First-principles data

Mg3SeTe2 (P3m1) by SCAN (remark: doubtful: it includes the strain energy of another functional's geometry) → ΔHf -1.12 eV per atom
Pd3Fe2 (I4/mmm), at the lattice parameters of Fe2Co3 by DFT-PBEsol → net spin moment 1.36 Bohr magnetons per atom
ordered InSe0.5S0.5 (R3m) by optB88-vdW (remark: without LO-TO splitting) → top zone-centre optical mode 259 cm-1
ZnS (P3m1) by Stillinger-Weber (force field) → average volume per atom 19.7 A^3/atom; vs expt.: ZnS (8-layer polytype, P63mc): volume 19.71 Å³/atom (diffraction)
Al6PAs3Sb2 (P3m1), at 6 gigapascals by HSE06@PBE → calculated direct band gap 1.231 eV
CeMo2CSi2 (P4/mmm), +1% biaxial strain in the (110) plane by DFT-PBEsol → length of lattice vector a 4.186 Å, cell parameter along the c axis 5.351 Å, mass density 7.088 g/cc, average nearest-neighbour interatomic distance 2.278 Å, shortest Mo nearest-neighbour distance 2.093 Å, distance from Mo to its farthest first-shell neighbor 2.093 Å; vs expt.: unstrained CeMo2CSi2 (tetragonal CeCr2Si2C-type, P4/mmm): a = 4.213, c = 5.376 Å
MgI2, 2D sheet, +1.6% in-plane uniaxial strain perpendicular to the shortest lattice vector, other dimensions fixed by DFT-PBEsol → lowest zone-centre optic mode frequency (negative when imaginary) 61.61 cm-1
MoWS3Se (P3m1), +1% biaxial strain parallel to (0001), zero out-of-plane strain by PBE+D3(BJ) → E(ε) − E(0) 2.858 meV per atom, mean in-plane stress σ∥ (positive = tensile) 2.691 GPa
InGa2N3 (I-4m2) by DFT-r2SCAN → calculated direct band gap 1.019 eV
rock-salt SnAs (Fm-3m) by PW91 (remark: without LO-TO splitting) → top zone-centre optical mode 80 cm-1
delta′-Ti2N (I41/amd) by SCAN (remark: doubtful: it includes the strain energy of another functional's geometry) → ΔHf -1.46 eV per atom; vs expt.: Ti2N (P42/mnm): formation enthalpy -397.4 kJ/mol (handbook value quoted as experimental)
rock-salt AlAs (Fm-3m) by r2SCAN+D3(BJ) (remark: doubtful: it includes the strain energy of another functional's geometry) → ΔHf -0.28 eV per atom; vs expt.: AlAs (F-43m): formation enthalpy -27.8 kcal/mol (298 K)
LaNi2As2 (P4/nmm), -2.4% biaxial strain in the (001) plane by PET-OMat-S (machine-learned potential) → E(ε) − E(0) 9.607 meV per atom, mean in-plane stress σ∥ (positive = tensile) -3.886 GPa
Si2GeN4 (P2_1/m), uniaxial strain ε = -1% along [010] by DFT-PBEsol → average volume per atom 11.0 A^3/atom
MgTe (P6_3mc), under uniaxial strain of +3% in the [11-20] direction, other dimensions fixed by DFT-PBEsol → E(ε) − E(0) 4.750 meV per atom, uniaxial stress σ (positive in tension) 1.515 GPa
NbScCa2O6 (P4/mmm), at 1.5 gigapascals by HSEsol → calculated E_gap 2.59 eV
PdHfO3 (R-3), +3% uniaxial strain along [0001] by PET-OMAD-S (machine-learned potential) → E(ε) − E(0) 3.159 meV per atom, uniaxial stress σ (positive in tension) 2.798 GPa
InSc2YN4 (I4/mmm), uniaxial strain ε = -3% along [110] by DFT-PBE → average volume per atom 12.6 A^3/atom
ordered Zr0.75Hf0.25O2 (I-42m) by DFT-PBEsol → average volume per atom 11.0 A^3/atom
In4GaP5 (Imm2), -1.5% uniaxial strain along [001] by DFT-PBEsol → hole effective mass (harmonic mean over directions) 0.140 m0, E(ε) − E(0) 1.079 meV per atom, uniaxial stress σ (positive in tension) -0.911 GPa
GdRh3B (Pm-3m), -2.4% uniaxial strain along [001] by DFT-PBE → electronic DOS in a window of about ±0.2 eV centered on the Fermi energy 0.676 states/eV per atom, spin polarization near EF 0.83 %, maximum local spin moment 7.040 Bohr magnetons
Ti2TaHf3N6 (C2/m), -4.5% biaxial strain parallel to (001), zero out-of-plane strain by revTPSS → electronic DOS in a window of about ±0.4 eV centered on the Fermi energy 0.357 states/eV per atom
Hf8Si7Ge (C2/m) by DFT-PBE → electronic DOS in a window of about ±0.4 eV centered on the Fermi energy 0.450 states/eV per atom
Ni3Pt3CoMn (P-4m2) by SevenNet-l3i5 (machine-learned potential) → ΔHf -0.19 eV per atom
Ni2PtRu2Si10 (R3m) by DFT-r2SCAN → electronic DOS in a window of about ±0.4 eV centered on the Fermi energy 0.286 states/eV per atom
PbZrO3 (P4mm) by DFT-PBE → calculated direct band gap 2.665 eV
AlScAs2 (R3m) by rSCAN → calculated E_gap 1.62 eV
Co4Nb5P4 (I4/m) by DFT-PBE → maximum local spin moment 0.000 Bohr magnetons
HgBiO2 (P21/m) by DFT-r2SCAN (remark: doubtful: it includes the strain energy of another functional's geometry) → energy relative to the P63/mmc phase -198.1 meV per atom
ordered Cd0.5Zn0.5Br2, 2D sheet by DFT (LDA) → EA 3.86 eV
InBP2 (P-4m2), +1% equibiaxial strain in (001) by DFT-PBEsol → calculated E_gap 0.22 eV
AsP2 (P2_1/m) by DFT (LDA) → calculated E_gap 0.00 eV